formula	symmetry	system	functional	remark	highest zone-center phonon frequency [cm⁻¹]	experimental value
α-quartz SiO₂	P3₂21	(0001) biaxial strain, ε = -1.5%	PBE	without LO-TO splitting	1133	unstrained SiO2 (P3221): highest zone-centre phonon = 1157 cm⁻¹ (1.5 K, infrared reflectivity fit)
rhombohedral GeSe	R3m	-	RPBE	doubtful: it relaxed to a cell whose proportions differ from the given one's by over 8%; without LO-TO splitting	177	GeSe (gamma, hexagonal layered, P63mc): highest zone-centre phonon = 269 cm⁻¹ (Raman spectroscopy)
trigonal HfSSe	P3m1	strained +1.5% in shear between [11̄00] and [112̄0]	PET-MAD-S 1.6+D3(BJ) (machine-learned potential)	without LO-TO splitting	302	-
tetragonal Cd₂Al	I4/mmm	constrained to the AlAu₂ lattice	PBEsol	without LO-TO splitting	264	-
rutile HfO2	P42/mnm	+3.6% uniaxial strain along [100]	PBEsol	without LO-TO splitting	784	unstrained HfO2 (monoclinic, P21/c): highest zone-centre phonon = 774 cm⁻¹ (highest Raman-active mode, Raman spectroscopy)
cubic NiPtSi	F4̄3m	external pressure of 5 GPa	PBE	without LO-TO splitting	280	-
trigonal MoW₃S₇Se	P3m1	(0001) biaxial strain, ε = +1%	PBE+D3(BJ)	without LO-TO splitting	459	-
matlockite (PbFCl)	-	(001) biaxial strain, ε = +3%	PBE	without LO-TO splitting	269	-
delta′-NbN	P6₃/mmc	-	PBEsol	without LO-TO splitting	662	-
rhombohedral TiAl₂BaO₆	R32	-	SevenNet-l3i5 (machine-learned potential)	without LO-TO splitting	780	-
monoclinic Ga₂NiS₂Se₂	C2	-	SevenNet-l3i5 (machine-learned potential)	without LO-TO splitting	318	-
cubic SnS₂	Fd3̄m	+2% [110] uniaxial strain, lateral dimensions fixed	PBEsol	without LO-TO splitting	313	unstrained SnS2 (P-3m1): highest zone-centre phonon = 339 cm⁻¹ (single crystal, room-temperature far-infrared reflectivity)
ZrHfSe₄	-	freestanding sheet, uniaxial Δa/a0 = +1%, with a the shortest lattice vector	LDA	without LO-TO splitting	245	-
orthorhombic BN	Fmm2	(010) biaxial strain, ε = +1.5%	rev-vdW-DF2	without LO-TO splitting	1266	unstrained BN (hexagonal, AA' stacking, P63/mmc): highest zone-centre phonon = 1367 cm⁻¹ (infrared spectroscopy)
trigonal ScCuNF	P3m1	-	WC	without LO-TO splitting	588	-
orthorhombic SnTiCa₂O₆	Pmm2	-	PBE	without LO-TO splitting	757	-
hexagonal Hg₂La	P6/mmm	-	revPBE+D3(BJ)	without LO-TO splitting	121	-
orthorhombic AgRu₃	Cmmm	-	MACE-MPA-0 (machine-learned potential)	without LO-TO splitting	199	-
tetragonal SnZrPb₂O₆	P4/mmm	-	PBE	without LO-TO splitting	706	-
Lu3In2P5	C2/m	-	SevenNet-l3i5 (machine-learned potential)	without LO-TO splitting	286	-
trigonal AlCuTi	P3m1	-	PBE	without LO-TO splitting	286	-
orthorhombic Cr₄O₅	Cmcm	-	MACE-MPA-0 (machine-learned potential)	without LO-TO splitting	518	-
rhombohedral TiMgO₃	R3̄	constrained to the CdTiO₃ lattice	r²SCAN	without LO-TO splitting	655	unstrained TiMgO3 (R-3): highest zone-centre phonon = 714 cm⁻¹ (powder, 293 K, Raman spectroscopy)
ZrHfSi2	Pmmm	-	LDA	without LO-TO splitting	358	-